Simulation summary

crystal, symmetry, case, experimental value, theory, remark, theoretical band-gap energy [eV]
Pb2SeTe, Cm, -, "PbSe0.5Te0.5 (alloy, Fm-3m): band gap 0.3 eV (300 K, optical gap)", B3LYP, -, 1.34
Cd6 S3 Se1 Te2, #8, -, -, r²SCANh, -, 1.24
Al4 As1 Bi5 Ga2, #156, +2% biaxial strain in the (11-20) plane, -, r²SCAN0, doubtful, 0.53
Hf1 O4 Sr2, #139, at 15 GPa, -, hybrid DFT (HSE06), -, 5.35
Cs1 Te4 Tl1 Y2, #187, +1.2% biaxial strain in the (0001) plane, -, DFT-PBEsol, -, 0.86
PdTaNbTe6, Cm, -, -, mBEEF, -, 0.00
alpha-PbO2-type tin dioxide, #60, "-4.5% biaxial strain in the (100) plane, other dimensions held", "SnO2 (Pbcn): band gap 3.74 eV (film, optical transmission)", hybrid DFT (HSE06), -, 4.03
ZrNiGe4, P4/mmm, "+2% biaxial strain in the (001) plane, other dimensions held", -, rMS-RPBEl, -, 0.00